r2SCAN run on orthorhombic C2 Mn1 Y1 in Cmcm, (010) facet finished: WF = 1.68 eV
r2SCAN run on rhombohedral Co1 Fe3 Si4 in R3 finished: B0 = 224 GPa
PBEsol run on rhombohedral N2 Na1 O2 Sc2 Zr1 in R-3m finished: elastic shear modulus = 105 GPa, Young modulus = 257 GPa
r2SCAN+D4 run on orthorhombic Te3 Zr1 in Cmcm, (100) facet finished: WF = 4.94 eV
r2SCAN run on orthorhombic Ga1 Pt5 Zn4 in Pmmm, (100) facet finished: surface energy per unit area = 1.39 J m-2
r2SCAN run on hexagonal Al1 Ga1 Y1 in P-6m2 finished: mass density = 4.80 g/cm3, energy relative to competing phases = 19 meV per atom, cohesion energy = 4.17 eV per atom, density of states at the Fermi level = 0.40 per eV per atom
r2SCAN run on Cu3Au-type Ni3Pt, (111) facet finished: WF = 4.91 eV
r2SCAN+U run on Ni(BrO3)2 in P21 finished: formation energy per atom = -0.19 eV per atom
Boltzmann equation in the hybrid HSE06 run on triclinic Ba1 O9 Si3 Tl1 Y1 in P-1, temperature: 300 finished: average lattice thermal conductivity at 300 K from the Boltzmann transport equation (HSE06) = 1.21 W/m·K, smallest principal value of the HSE06 BTE lattice thermal conductivity tensor at 300 K = 1.08 W/m·K, lattice thermal conductivity anisotropy ratio κ_max/κ_min at 300 K (BTE, HSE06) = 1.29, mean relative phonon linewidth at 300 K (HSE06) = 2.4 %, proportion of lattice thermal conductivity due to interband phonon tunnelling at 300 K (Boltzmann transport, HSE06) = 21.85 %
Boltzmann equation in r2SCAN+U run on TiNb3O6 in R-3, temperature: 300, grain: 50 finished: average lattice thermal conductivity at 300 K from the Boltzmann transport equation with r2SCAN+U = 12.77 W/m·K, κ_lat along the lowest-conductivity axis (T = 300 K, BTE, r²SCAN+U) = 12.07 W/m·K, lattice thermal conductivity anisotropy κ_max/κ_min at 300 K (r2SCAN+U, BTE) = 1.17, mean fractional linewidth ⟨Γ/ω⟩ at T = 300 K from the r2SCAN+U phonon Boltzmann equation = 1.11 %, coherence fraction κC/κL at 300 K (r2SCAN+U, BTE) = 2.47 %, average lattice thermal conductivity at 300 K for a grain size of 50 nm (r2SCAN+U) = 4.6 W/m·K
HSEsol run on hexagonal Ba3 Ge1 O1 in P6_3/m finished: theoretical Eg (direct) = 1.05 eV, theoretical band-gap energy (incl. SOC) = 1.02 eV, mass density = 5.55 g/cm3, energy relative to competing phases = 34 meV per atom; vs measured: Ba3 Ge1 O1 (Pnma): optical gap 0.58 eV (at an unstated temperature, by diffuse reflectance, on a polycrystal)
HSE06 run on rhombohedral Ba3 O6 Ru1 Sc1 in R-3c finished: highest zone-centre vibrational wavenumber from HSE06, excluding the LO shift = 599 cm-1, band strength A of the most intense infrared absorption with the HSE06 hybrid functional = 2043 km/mol per formula unit, ΣI_IR/V (all modes, HSE06) = 47.90 km/mol per Å³, strongest IR line intensity normalized to the sum of all IR intensities, calculated with HSE06 = 25 %
r2SCAN+U with the gap of HSE06, with independent particles run on monoclinic Cu2 O7 V2 in P2_1/c, gap: HSE06, wavelength: 193, period: 100, width: 30, height: 150 finished: film refractive index at 193 nm = 2.25, imaginary part of the film's refractive index at 193 nm = 1.18
r2SCAN run on Cu7S3Cl4 in Cm finished: atomic volume = 18.7 Å3/atom
r2SCAN run on orthorhombic Cr1 La3 S6 in Pnnm, (011) facet finished: valence band maximum below the vacuum level = 4.97 eV
r2SCAN run on Li2HfPt2Au in P4/mmm finished: atomic volume = 15.6 Å3/atom